According to DFT (LDA), the scandium indium nitride Sc2InN3 (space group No. 164) (biaxially strained by +3% in the (0001) plane) has an average volume per atom of 11.8 Å³/atom.
At the MACE-MPA-0 (machine-learned potential) level, CsCl-type PtAl shows an average volume per atom of 14.6 Å³/atom.
According to PET-OMAD-S (machine-learned potential), Li2ZnSnS4 (space group I-42m) (+1.5% uniaxial strain along [100], other dimensions held) has an E_strained − E_unstrained of 0.926 meV/atom and a uniaxial normal stress (compression negative) of 0.953 GPa.
According to DFT-PBEsol, high-temperature tetragonal lanthanum cuprate (+2% uniaxial deformation along [001]) has an average DOS within approximately ±0.2 eV of the Fermi level of 0.146 states/eV per atom, an E_strained − E_unstrained of 3.152 meV/atom and a uniaxial normal stress (compression negative) of 4.045 GPa.
According to DFT-PBEsol, C2 Hf1 N5 Ti6 (space group No. 160) (biaxially strained by -2.4% in the (0001) plane) has a lattice strain Δd/d_0 of the (0001) planes of 1.648 %.
According to DFT (r2SCAN), a sheet of stannic oxide has an ionization energy of 8.73 eV.
At the DFT (r2SCAN) level, Li1 Sb1 Se2 (space group No. 141) shows a unit-cell edge length a of 5.657 Å, a c-axis length of 11.47 Å, a density of 5.189 g/cm3, a mean nearest-neighbour (NN) spacing of 2.829 Å, a smallest first-neighbour distance of selenium of 2.829 Å and a maximum first-shell Se–neighbour separation r_max of 2.886 Å.
At the DFT-PBEsol level, Hg6 S2 Se3 Te1 (space group No. 3) shows a calculated energy gap of 0.32 eV.
At the vdW-DF-cx level, h-boron nitride (biaxially strained by -2.4% in the (0001) plane) shows an average volume per atom of 8.2 Å³/atom. Experiment gives unstrained BN (P63/mmc) a volume of 9.04 Å³/atom (diffraction).
At the DFT-PBEsol level, Sr2Hg4TlIn intermetallic (space group No. 166) (-3.6% uniaxial deformation along [0001]) shows a mean ε_trans of 1.244 %.
According to DFT (LDA), a sheet of Bi1 F1 S2 Sr1 has a calculated energy gap of 0.71 eV.
At the DFT-PBEsol level, ordered In0.5Al0.5P0.5As0.5 (space group No. 25) shows a m_e* of 0.09 m0.
At the DFT-PBE level, the lanthanum nickel boride LaNi3B (space group No. 74) shows a heat of formation of -0.44 eV/atom.
According to SCAN, Ti4Pt3NiGe4 (space group R3m) has a heat of formation of -1.08 eV/atom.
According to vdW-DF-cx, BiTe (space group R-3m) (+1% biaxial strain in the (0001) plane) has an average DOS within approximately ±0.2 eV of the Fermi level of 0.613 states/eV per atom, an E_strained − E_unstrained of 1.333 meV/atom and an avg. in-plane stress (+ = tension) of 0.601 GPa.
According to DFT-PBE, TiAlCu2 intermetallic (space group No. 99) (lattice fixed to that of TiCoCu2) has an average DOS within approximately ±0.2 eV of the Fermi level of 0.532 states/eV per atom and an average electron speed at the Fermi level of 3.505 10⁵ m/s.